DFT results

Within PET-OMat-S (machine-learned potential), orthorhombic ordered Sn₀.₂₅Si₀.₂₅Ge₀.₅ (space group #31) is found to have a cell volume per atom of 25.7 Å³ per atom.
AuLaO2 (space group P21/m) was studied in MACE-MPA-0 (machine-learned potential), where its cell volume per atom equals 19.6 Å³ per atom.
Within r2SCAN, hexagonal AlSb (space group #194) (+2% biaxial strain in the (0001) plane) is found to have a cell volume per atom of 23.7 Å³ per atom. In experiments on unstrained AlSb (F-43m), the volume is 28.86 Å³/atom (diffraction).
monoclinic ordered Sn₂Te₀.₅S₂.₅ (space group #8) was studied in r²SCAN+rVV10, where its cell volume per atom equals 24.8 Å³ per atom.